DFT results

r2SCAN predicts that ZrSr₃Si₂O₉ [P3̄m1, no. 164] has a volume of 11.1 Å³ per atom.
r2SCAN gives a neutral vacancy on the O sublattice (v_O) in VBeCsO₄ [F4̄3m, no. 216] a vacancy-induced Δμ_tot of 0.00 Bohr magnetons.
B3LYP predicts that Zn₈Be₈Ge₁₅WN₃₂ [P4̄, no. 81] has a theoretical band gap including spin-orbit coupling of 1.22 eV, a density of 5.67 g cm⁻³ and a decomposition energy ΔEd (compound minus competing phases) of 87 meV per atom.
HSE06 gives Al₄H₆C₃(BP₄O₁₆)(PO₄) [P2₁, no. 4] a formation energy per atom of -2.11 eV per atom.
an estimate of Ce³⁺'s light (r²SCAN+U ΔSCF and a learned potential's force constants, scaled to measurement) gives Lu₂O₃ [Ia3̄, no. 206] a predicted energy of the 5d–4f luminescence of Ce³⁺ of 2.07 eV.
r²SCAN+rVV10 predicts that V₂O₅·3H₂O [C2, no. 5] has a volume of 10.8 Å³ per atom.
r2SCAN gives Sc2FeIr [Fm-3m] a density of 8.43 g cm⁻³, a crystal binding energy relative to isolated atoms of 5.51 eV per atom and a density of states at the Fermi level of 0.315 per eV per atom.
r2SCAN predicts that Ag12AuV11F72 [P2/m] has a theoretical Eg of 1.08 eV.